First-principles data

Calculations on a sheet of HfSnS4 in C2/c (2 layers) with HSE06+D3 yield a mean distance to the nearest neighbour of 2.517 Å, a height between the outermost atoms of 9.045 Å and a mean spacing of the layers of 6.133 Å.
Calculations on a (100) slab of PtPdCaGe₂ in No. 129 (8.6-Å-thick slab) with PBEsol yield a surface energy of 1.08 J/m2.
Calculations on a (110) slab of Pd₅Zr₃ in No. 123 (4.9-Å-thick slab) with r²SCAN yield a work function of 3.99 eV.
Calculations on a (11-20) slab of CeCsS₂ in No. 166 (4.2-Å-thick slab) with PBEsol yield an electron affinity of 2.33 eV.
With HISS, we obtain for a (100) slab of ordered Hg₀.₆Zn₀.₄Te in No. 5 (20.0-Å-thick slab) an electron affinity of 4.30 eV.
With LDA, we obtain for a (100) slab of AgMg₂BaSi in No. 107 (6.8-Å-thick slab) (remark: doubtful: it includes the strain energy of another functional's geometry) a surface energy of 0.95 J/m2.
With HSE06, we obtain for the Mn(Ta) defect in Co₂Ta in No. 227 (25% Mn-doped) a density of states within about 0.4 eV of the Fermi level of 0.451 states/eV per atom, a spin polarisation near the Fermi level of -1.76 %, a net spin moment of the cell of 20.83 μB and a largest spin moment on one atom of 4.211 μB.
With PBEsol, we obtain for a neutral F interstitial in RbLiSiF6 in P312 (27-atom cell, from the pure elements) a formation energy of 0.94 eV.
With r2SCAN-L, we obtain for RhIrCa₂O₆ in No. 12 (remark: doubtful: it includes the strain energy of another functional's geometry) an energy of mixing from CaIrO3 and CaRhO3 in the Cmcm structure of -0.973 meV/atom.
With r²SCAN, we obtain for a (100) slab of NaRbSe in No. 129 (9.6-Å-thick slab) an electron affinity of 1.45 eV.
With r2SCAN+rVV10, we obtain for the neutral W(Mo) defect (next to 4 S and 2 Te) in Mo₂W₂S₅Te₃ in No. 6 (24-atom cell, μi = μi(pure element)) a formation energy of 0.39 eV.
With HSE06, we obtain for the Cd(Ga) defect (next to 8 Ta) in Ga₅Ta₆ in No. 194 (1-in-20 replacement) a density of states within about 0.4 eV of the Fermi level of 0.336 states/eV per atom.
Calculations on BaAu3In3 in Pmmn with HISS yield a volume of 24.2 Å³/atom.
With rMS-RPBEl, we obtain for the neutral Ga(N) defect in GaCuTi₄N₂ in No. 187 (32-atom cell, μi = μi(pure element)) (remark: doubtful: it includes the strain energy of another functional's geometry) a formation energy of 7.29 eV.
Calculations on a (10-11) slab of Ba₂N (dibarium nitride) in No. 166 (6.7-Å-thick slab) with LDA yield a calculated band gap of 0.00 eV. Experiment gives bulk Ba2N (R-3m) a band gap of 0 eV (metallic, no gap).
With r2SCAN+SOC, we obtain for the Na(Ta) defect in MoTaN in No. 129 (1-in-8 replacement) a substitution energy of 1.71 eV.